Computed values

Crystal; Space group; Theory; Formation energy [eV per atom]; measured
K2ReH9; P-62m; HSE06, corrected for spin-orbit coupling; -0.30; -
PbF2; Fm-3m; HSEsol; -2.38; formation enthalpy = -675.99 kJ/mol (beta, 298.15 K)
LaAu; Pnma; DFT (PBE); -0.83; -
chalcopyrite ZnSnAs2; I-42d; HSE06+D3; -0.22; formation enthalpy = -58.6 kJ/mol
rutile FeF2; -; revTPSS; -1.87; formation enthalpy = -711.3 kJ/mol, or -2.457 eV/atom (298 K)
Nb2CAs MAX phase; -; vdW-DF3-opt2; -0.72; -
GaCl3; C2/m; revPBE+D3; -1.21; formation enthalpy = -525 kJ/mol (298 K, thermochemical tables)
Heusler Cu2MnIn; -; DFT-LDA; 0.19; -